Calculated properties

| formula | symmetry | system | theory | remark | computed electronic band gap [eV] | experiment |
|---|---|---|---|---|---|---|
| Rb2Cd2SnTe4 | C2/m | - | PBE0 | - | 2.15 | - |
| AuIrSe2 | R-3m | - | HSE06 hybrid DFT | - | 1.57 | - |
| Sr2Al2Si2PN5 | P1 | - | DSH | - | 4.32 | - |
| KGaO2 | P63/mmc | - | r²SCAN+D3(BJ)-ATM | - | 4.14 | - |
| Nb5TiCN5 | P3m1 | - | DFT (PBEsol) | - | 0.00 | - |
| NaLiIn2Se4 | I-4 | - | DD-r²SCANH | - | 3.12 | - |
| Cu4Hg2SiGeS8 | Pm | - | HISS | - | 2.06 | - |
| Ba2LaTaO6 | C2/m | - | RS-DDH | - | 5.73 | - |
| Y2ZrInN | P4/mmm | - | HSE06 hybrid DFT | - | 0.00 | - |
| HgTlAlSeTe3 | P1 | - | LAK | - | 0.87 | - |
| ScInN2 | P3m1 | -3% uniaxial deformation along [1-100] | r²SCANh | - | 2.30 | - |
| BaSrTe2 | P4/mmm | - | DFT-LDA | - | 1.57 | - |
| Ga4AlAs2P3 | Imm2 | - | r2SCAN meta-GGA | - | 1.68 | - |
| Ru6GeSi2 | P-62m | fixed Pd6GeSi2 cell | HISS | doubtful: the cell isn't fully relaxed | 0.00 | - |
| Rb2MnI4 | I4/mmm | (001) biaxial strain, ε = -1.5% | M06-SX | - | 3.98 | - |
| BaSr2WO6 | C2/m | - | HSE06 hybrid DFT | - | 4.24 | - |
| NaSnBr3 | Cmc21 | - | DFT-LDA | - | 2.14 | - |
| AcLaTl2Se2S2 | P2/m | +1.5% [010]/[100] shear strain | HSE06 hybrid DFT | - | 2.54 | - |
| AsSCl | P63mc | - | LC-ωPBE | - | 6.12 | - |
| SrAgF4 | I4/mcm | - | r²SCAN+D3(BJ) | - | 0.00 | - |
| Ti6Al3CN2 | C2/m | - | HSE12s | - | 0.00 | - |
| Ba3Lu4O9 | R3 | +1.2% biaxial strain in the (10-10) plane | HSE06 hybrid DFT | - | 4.94 | unstrained Ba3Lu4O9 (R3): band gap 5.64 eV (powder, diffuse reflectance) |
| Ti4C | I41/amd | - | HSE03+SOC | - | 0.00 | - |
| MgTiO3 | Cmcm | - | WC | - | 1.98 | MgTiO3 (geikielite, R-3): band gap 3.7 eV |